First-principles data

LaNbO4 in P2/c by DFT-r2SCAN (remark: without LO-TO splitting) → top zone-centre optical mode 787 cm⁻¹ [expt.: LaNbO4 (C2/c): highest zone-centre phonon 803 cm⁻¹ (at room temperature, by Raman spectroscopy, on a polycrystal)]
CsF6HgNa in #149 by r²SCAN+SOC → formation energy -1.91 eV per atom
Sn2TaSe4Te2 in C2/m, +1% biaxial strain in the (001) plane, other dimensions held by r²SCAN+D3(BJ) → lowest Γ-point phonon frequency excluding acoustic modes (imaginary reported as negative) -60.56 cm⁻¹
Na4CsI5 in Immm by PET-MAD-S 1.6 (machine-learned potential) → lowest Γ-point phonon frequency excluding acoustic modes (imaginary reported as negative) -42.55 cm⁻¹